DFT results

Ta₃Ni₄ (I4/mmm)
functional: SOGGA
calculated VBM–CBM gap: 0.00 eV

Al₃PAs₂ (I-4m2)
functional: TASK
calculated VBM–CBM gap: 2.40 eV

Pd₂Au₆Al (C2/m)
functional: HISS
calculated VBM–CBM gap: 0.00 eV

Zr₂Ni₂Sn (P4₂/mnm)
functional: HSEsol
calculated VBM–CBM gap: 0.00 eV

HfRu₂Ge (Fm-3m)
functional: HSE12s
calculated VBM–CBM gap: 0.62 eV

SnGeS₃ (P2₁/c), 2D form, 2 layers
functional: DFT-LDA
calculated VBM–CBM gap: 1.45 eV
experimental value: bulk SnGeS3 (P21/c): band gap 2.23 eV

WRu₃Al₂, film with its surfaces parallel to the (110) planes, about 8 Å thick ({110} on the underlying cubic axes)
functional: HISS
calculated VBM–CBM gap: 0.00 eV

Hg2ZnS3 (Cmc21)
functional: HISS
calculated VBM–CBM gap: 1.69 eV

Rb₂SrZn₂SeS₃ (Cm)
functional: DD-r²SCANH
calculated VBM–CBM gap: 3.96 eV

RhCo₂Ni (P4mm), (110) face, 3.6 Å film
functional: HSE
calculated VBM–CBM gap: 0.00 eV

PtNi₂CuAl₄ (P4mm)
functional: HSE03
calculated VBM–CBM gap: 0.00 eV

HgZn₄SeTe₄ (Cm), (010) face, 8.6 Å film
functional: r²SCAN+rVV10
calculated VBM–CBM gap: 1.94 eV

RuCu, (11-20) film, about 8 Å thick, with Co for the outermost Ru
functional: DFT-LDA
calculated VBM–CBM gap: 0.00 eV

Zn₂ZrGe₂ (Cmcm), (100) face, 7.6 Å film
functional: HSE
calculated VBM–CBM gap: 0.00 eV

Ba₂Cu₂HfS₅ (C2/m)
functional: vdW-DF-C09
calculated VBM–CBM gap: 0.17 eV

Ta4Co5 (I4/mmm), (100) surface, 16.0 Å film
functional: GGA-PBEsol
calculated VBM–CBM gap: 0.00 eV

Ca4GeTe4S (I4)
functional: HSE
calculated VBM–CBM gap: 2.36 eV

KZnP (P6₃/mmc), (11-20) face, 4.0 Å film
functional: GGA-PBEsol
calculated VBM–CBM gap: 1.42 eV

CaAlSi (I4₁md)
functional: HSE
calculated VBM–CBM gap: 0.00 eV
experimental value: CaAlSi (phase not stated): band gap 0 eV (a metal, no gap)

VSnSe₄ (P-1)
functional: HSE06+D3(BJ)
calculated VBM–CBM gap: 0.00 eV

CoIn₅ (I4/mcm), (100) face, 6.9 Å film
functional: HSE
calculated VBM–CBM gap: 0.00 eV

MnNiSe₃ (R-3)
functional: HSE
remark: not the ground state; doubtful
calculated VBM–CBM gap: 0.00 eV

In₈Se (I4/mmm)
functional: GGA-PBEsol
calculated VBM–CBM gap: 0.00 eV

yttrium sesquitelluride (Fddd), (001) face, 12.9 Å film
functional: GGA-PBEsol
calculated VBM–CBM gap: 0.88 eV

Cs₂OsO₂F₄ (C2/m), (010) face, 12.6 Å film
functional: GGA-PBEsol
calculated VBM–CBM gap: 0.73 eV

Na₂AgCl₃ (Fmmm)
functional: M06-SX
calculated VBM–CBM gap: 3.83 eV

PtCoO₂ (R-3m)
functional: GGA-PBEsol
calculated VBM–CBM gap: 0.00 eV
experimental value: band gap 0 eV (delafossite 3R, metallic, no gap)

Au₈Al (I4/mmm)
functional: vdW-DF2
calculated VBM–CBM gap: 0.00 eV

CrPtNi6 (Fmmm)
functional: HSE
calculated VBM–CBM gap: 0.00 eV

ScAu₅, film with its surfaces parallel to the (010) planes, about 8 Å thick, with Ni for the outermost Au
functional: r²SCAN
calculated VBM–CBM gap: 0.00 eV

DySI (Pmmn), 2D form, 1 layer
functional: BEEF-vdW
remark: not the ground state; doubtful: the gap is so narrow that the bands may be crossed or inverted
calculated VBM–CBM gap: 0.14 eV

Ga4B2N4AsP (Cm)
functional: DSH
calculated VBM–CBM gap: 1.97 eV